DFT results

compound & symmetry & case & method & remark & result & experimental value \\
\hline
lithium hexatitanate & C2/m, no. 12 & - & DFT-r2SCAN & - & theoretical largest energy gap near the Fermi level 3.430 eV; theoretical energy separation between the highest filled and lowest empty states 3.430 eV & band gap 3.52 eV (powder) \\
Y$_2$InAlN$_4$ & Pm, no. 6 & - & HSEsol & - & theoretical largest energy gap near the Fermi level 1.946 eV; theoretical energy separation between the highest filled and lowest empty states 1.946 eV & - \\
Al$_7$P$_4$Sb$_3$ & R3, no. 146 & neutral vacancy on the antimony sublattice, periodic cell with 42 atoms & DFT-r2SCAN & - & theoretical largest energy gap near the Fermi level 0.511 eV; theoretical energy separation between the highest filled and lowest empty states 0.457 eV & - \\
Sr2CoTeO6 & P21/c & - & HISS & - & theoretical largest energy gap near the Fermi level 4.236 eV; theoretical energy separation between the highest filled and lowest empty states 4.236 eV; maximum local spin moment 2.720 μB & ordered moment 2.15 μB (for Co, 2.9 K, neutron powder diffraction) \\
ordered chalcopyrite zinc tin phosphide & - & titanium substituting for zinc, 1-in-8 replacement & DFT-HSE06 & doubtful & theoretical largest energy gap near the Fermi level 0.885 eV & undoped ZnSnP2 (I-42d): band gap 1.45 eV (298 K) \\
Ti$_3$GeO$_8$ & P2, no. 3 & neutral oxygen self-interstitial, periodic cell with 24 atoms & HISS & - & theoretical largest energy gap near the Fermi level 4.634 eV; theoretical energy separation between the highest filled and lowest empty states 4.634 eV & - \\
beta-mercury tetraborate & - & aluminum substituting for boron (site 2 of 2), 1-in-16 replacement & DFT-HSE06 & - & theoretical largest energy gap near the Fermi level 3.727 eV; theoretical energy separation between the highest filled and lowest empty states 3.464 eV & - \\
B20 RuGe & P213 & - & r2SCANh & - & theoretical largest energy gap near the Fermi level 0.608 eV; theoretical energy separation between the highest filled and lowest empty states 0.608 eV & band gap 0.15 eV (B20 cubic, ceramic, electrical resistivity) \\
cubic NaO$_3$Cl & - & strontium substituting for sodium, 1-in-8 replacement & DFT-PBEsol & - & theoretical largest energy gap near the Fermi level 4.506 eV; theoretical energy separation between the highest filled and lowest empty states 0.000 eV & - \\
Ca$_2$MnSbO$_6$ & C2/m, no. 12 & neutral calcium on the antimony site, periodic cell with 40 atoms & DFT-HSE06 & not the ground state; doubtful & theoretical largest energy gap near the Fermi level 0.980 eV & - \\
stannite Cu$_2$HgGeS$_4$ & - & boron substituting for copper, 1-in-8 replacement & PBEsol0+SOC & - & theoretical largest energy gap near the Fermi level 1.769 eV; theoretical energy separation between the highest filled and lowest empty states 1.769 eV & undoped Cu2HgGeS4 (high-temperature orthorhombic, Pmn21): band gap 1.6 eV \\
Hf$_2$Zr$_2$SSe$_7$ & P3m1, no. 156 & - & DFT (LDA) & - & theoretical largest energy gap near the Fermi level 0.202 eV; theoretical energy separation between the highest filled and lowest empty states 0.202 eV & - \\